Computed values

Li2AsPS6 (space group Cm), +3% biaxial strain in the (100) plane / GLLB-SC / electron effective mass 2.35 m_e
rutile-type ZrO2 / GGA-PBEsol / volume 12.6 Å³/atom; vs measured: ZrO2 (P21/c): volume 11.70 Å³/atom (diffraction)
MnFeNi6 (space group Fm-3m) / MACE-MPA-0 (machine-learned potential) / K_0 211 GPa
CsInClBr (space group P4mm) / GGA-PBEsol / volume 31.7 Å³/atom
ordered W0.75Mo0.25O3 (space group I4mm), under biaxial strain of -0.75% in the (100) plane / GGA-PBEsol (remark: doubtful) / m_h* (harmonic average over directions) 1.663 m_e
Ag2PdO2 (space group Immm), at 8 gigapascals / WC (remark: without LO-TO splitting) / highest Γ-point phonon frequency 500 cm⁻¹
Cs2CdSeSO6 (space group R-3m), R-3m-ordered, unlike-pair fraction 100% / MACE-MPA-0+D3(BJ) (machine-learned potential) / heat of formation -1.61 eV per atom
MoVSn2S8 (space group C2/m) / GGA-PBEsol / density of states N(E) averaged over approximately E_F ± 0.4 eV 0.494 states/eV per atom
In2AsAlN4 (space group Pm) / GGA-PBE / calculated bandgap energy 0.29 eV
NiBN2 (space group P-6m2) / r²SCAN / Fermi-level density of states 0.386 states/eV per atom
GaBAsSb (space group R3m) / GGA-PBE / lowest zone-center optical phonon frequency (negative if imaginary) 71.93 cm⁻¹
ordered MoSe0.5Te1.5 (space group Imm2) / rev-vdW-DF2 / length of lattice vector a 3.474 Å / b lattice parameter 27.88 Å / c 6.006 Å / crystallographic density D_x 7.464 g/cc / average nearest-neighbour interatomic distance 2.669 Å
GeBi2Te4, ultrathin sheet / revPBE (remark: doubtful) / ionisation energy 4.55 eV
Ag3AuCu2Sn2 (space group Amm2), at 10 GPa / PBE+D3 / density of states N(E) averaged over approximately E_F ± 0.2 eV 0.254 states/eV per atom
ordered BaHf0.5Ti0.5Se3 (space group P-3m1) / GGA-PBE / density of states N(E) averaged over approximately E_F ± 0.2 eV 0.281 states/eV per atom
Ta3W2C5 (space group C2/m), under biaxial strain of -1.5% in the (001) plane / GGA-PBEsol / length of lattice vector a 10.19 Å / b lattice parameter 3.062 Å / c 7.691 Å / crystallographic density D_x 15.41 g/cc / average nearest-neighbour interatomic distance 2.167 Å / shortest Ta nearest-neighbour distance 2.164 Å
Ag3Fe (space group Fm-3m) / AM05 / total magnetic moment per atom 0.75 μ_B/atom
Y3In4N7 (space group C2/m) / GGA-PBEsol / electron effective mass 0.16 m_e
GeSb2Te4, sheet, +4% uniaxial strain along a shortest lattice vector / LDA (remark: doubtful) / E_vac − E_CBM 4.85 eV
ordered Mn3Si0.5Sn0.5C (space group P4/mmm), under biaxial strain of +2.4% in the (001) plane / GGA-PBEsol / volume 11.2 Å³/atom
ordered GaP0.25As0.75 (space group Pm), at 1 gigapascals / GGA-PBEsol / distance from As to its farthest first-shell neighbor 2.450 Å / volumetric strain -1.321 %
cubic Cu2Se / PET-OMat-S (machine-learned potential) / K_0 82 GPa
ordered In0.5Al0.5Sb (space group P-4m2), under biaxial strain of -1.5% in the (001) plane / GW (G0W0@PBE) / calculated minimum direct band gap 0.847 eV
Cd2In2O5 (space group P63/mmc) / GGA-PBE / Hill-averaged shear modulus G_H 26.13 GPa / Young's modulus (Voigt–Reuss–Hill average) 72.95 GPa / C11 157.6 GPa / C12 117.3 GPa / C13 79.94 GPa / C33 179.4 GPa
PtSe (space group P42/mmc) / r²SCAN / C33 271.2 GPa / C44 18.40 GPa / Poisson's ratio (Voigt–Reuss–Hill average) 0.401 / longitudinal wave velocity of the polycrystalline aggregate 3.804 km s⁻¹ / polycrystalline transverse sound velocity 1.550 km s⁻¹ / Debye temperature from elastic wave velocities 187.4 K
YSc2InN4 (space group P1) / PET-OMat-S (machine-learned potential) / volume 12.7 Å³/atom
SnZrO3 (space group Pm-3m) / LDA / calculated minimum direct band gap 1.692 eV
AuNiO2 (space group P63/mmc), +1.5% uniaxial strain along [1-100] / MACE-MPA-0 (machine-learned potential) / volume 12.0 Å³/atom
LiIn (space group Pm-3m) / GGA-PBEsol / volume 18.6 Å³/atom; vs measured: LiIn (Fd-3m): volume 19.53 Å³/atom (diffraction)
Cu2AuAg (space group Pmm2), +1% biaxial strain in the (001) plane / PBE+D3 (remark: doubtful) / density of states N(E) averaged over approximately E_F ± 0.2 eV 0.291 states/eV per atom
Sr2MnTl2O6 (space group I4/mmm) / r²SCAN / maximum atom-resolved spin moment 3.600 Bohr magnetons
KYCo2O6 (space group P4/mmm) / GGA-PBEsol / volume 10.4 Å³/atom